Computed values

| compound | space group | case | theory | remark | result | experimental value |
|---|---|---|---|---|---|---|
| SrLaI5 | C2/c | - | GGA-PBEsol | - | computed band gap 2.1 eV | - |
| hexagonal diamond Si | P6₃/mmc, No. 194 | -1% uniaxial deformation along [0001] | r²SCAN | - | mean transverse strain 0.143 % | - |
| tetragonal HfNbMo₂ | P4/mmm, No. 123 | - | HISS+SOC | - | density of states within about 0.2 eV of the Fermi level 0.901 states/eV per atom; mean Fermi velocity 5.115 10⁵ m/s | - |
| cubic PbTiO₃ | Pm3̄m, No. 221 | lattice fixed to that of PbWO₃ | PET-MAD-S 1.6 (machine-learned potential) | without LO-TO splitting | top optical phonon 438 cm-1 | unstrained PbTiO3 (tetragonal perovskite, P4mm): highest zone-centre phonon 626.8 cm⁻¹ (ceramic, 300 K, unpolarised Raman) |
| tetragonal TiGe₃ | I4/mmm, No. 139 | lattice fixed to that of TiGa₃ | LDA | - | density of states within about 0.2 eV of the Fermi level 0.559 states/eV per atom; mean Fermi velocity 4.666 10⁵ m/s | - |
| rhombohedral YPdCu₄ | R3m, No. 160 | - | GGA-PBEsol | - | elastic constant C44 55.95 GPa; Poisson's ratio (Hill average) 0.326; longitudinal speed of sound in a polycrystal 4.806 km/s; transverse speed of sound in a polycrystal 2.441 km/s; elastic Debye temperature 333.0 K | - |
| Sc2NiGa3 | P3m1 | - | GGA-PBEsol | - | energy of formation -0.7 eV/atom | - |
| orthorhombic HfNbMo₂C₄ | Cmmm, No. 65 | - | r²SCAN | - | density 9.615 g/cm³; mean distance to the nearest neighbour 2.216 Å; lattice constant a 6.309 Å; lattice constant b 8.902 Å; lattice constant c 3.145 Å; mean distance from the Mo site to its 6 nearest neighbours 2.227 Å | - |
| B2 CoHf | - | - | WC | not the ground state | net moment 0.4 μB/atom | - |
| orthorhombic NbMoS₄ | Amm2, No. 38 | - | r2SCAN+D3(BJ) | - | density of states within about 0.2 eV of the Fermi level 0.442 states/eV per atom | - |
| cubic ScPdCuSn | F4̄3m, No. 216 | - | HSE06 | - | density of states within about 0.2 eV of the Fermi level 0.256 states/eV per atom; mean Fermi velocity 6.570 10⁵ m/s; shear modulus (Hill average) 35.11 GPa; Young's modulus (Hill average) 95.94 GPa; elastic constant C11 135.6 GPa; elastic constant C12 111.8 GPa | - |
| tetragonal CuGeP₂ | I4̄2d, No. 122 | biaxially strained by +2% in the (001) plane | PET-OMat-S (machine-learned potential) | - | volume 19 Å³/atom | - |